Simulation summary

PBE gives K2AgVS4 (Fddd) a cell volume per atom of 27 Å3/atom. Measurements on it find a volume of 26.18 Å³/atom (diffraction).
PBE predicts that LiBeAs (P4/nmm) has a calculated bandgap energy of 1.0 eV.
PBE0 gives KLaTi$_{2}$O$_{6}$ (P4/mmm) a calculated direct gap E$_{g}$,dir of 4.298 eV.
PBEsol predicts that Mg2Pb3S4Se (Imm2) (+2.25% shear strain between [001] and [100]) has a strain energy of 1.429 meV atom⁻¹ and a shear component of the stress tensor of 0.811 GPa.
MEAM (force field) gives Fe$_{3}$Co$_{4}$ (R$\bar{3}$m) (remark: without LO-TO splitting) a highest optical phonon frequency at Γ of 473 1/cm.
LDA predicts that ZrWC$_{2}$ (P$\bar{6}$m2) (biaxial ε$_{∥}$ = -1.2%, (0001) plane) has an electronic density of states near the Fermi level (within about 0.2 eV) of 0.634 states/eV per atom and a mean Fermi velocity ⟨v$_{F}$⟩ of 3.222 10⁵ m/s.
LDA gives Fe$_{5}$Ni (P$\bar{6}$m2) a magnetic moment of 0.0 μB per atom.
PBE gives PdHgPb4 (I422) a density of 11.57 g/cm^3, a mean NN distance of 3.077 Å, an a-axis lattice constant of 7.531 Å, a length of lattice vector c of 5.751 Å and an average Pd-site bond length (10 nearest neighbors) of 3.117 Å.
PBEsol gives LiYS$_{2}$ (R$\bar{3}$m) a density of 3.389 g/cm^3, a mean NN distance of 2.692 Å, an a-axis lattice constant of 3.862 Å, a length of lattice vector c of 18.21 Å and an average Y-site bond length (6 nearest neighbors) of 2.707 Å. Experiment gives it a = 3.898, c = 18.56 Å.
PBE predicts that ordered AgIn$_{0.5}$Ga$_{0.5}$S$_{2}$ (I$\bar{4}$) (-2.4% [001] uniaxial strain) has a cell volume per atom of 24 Å3/atom.
PBE gives ordered PbZr$_{0.5}$Ti$_{0.5}$O$_{3}$ (I4mm) an a-axis lattice constant of 5.701 Å, a density of 7.663 g/cm^3, a mean NN distance of 2.053 Å and a shortest interatomic distance involving Pb of 2.547 Å.
AM05 gives a nanosheet of molybdenum diselenide (MoSe$_{2}$) an ionization energy of 5.3 eV.
GW (G0W0 from PBE) gives Al$_{3}$P$_{2}$As (P3m1) (biaxial ε$_{∥}$ = +0.8%, (0001) plane) a calculated direct gap E$_{g}$,dir of 2.924 eV.
r²SCAN predicts that ordered Hg$_{0.5}$Zn$_{0.5}$S (P3m1) (P = 2 GPa) has a conduction-band effective mass of 0.12 m_e.
PBE gives ordered Ge$_{1.5}$Sn$_{1.5}$N$_{4}$ (P$\bar{6}$) a cell volume per atom of 15 Å3/atom.
PBEsol gives Na2PtO2 (Immm) (remark: doubtful) a hole eff. mass (directional harmonic avg.) of 2.281 m_e.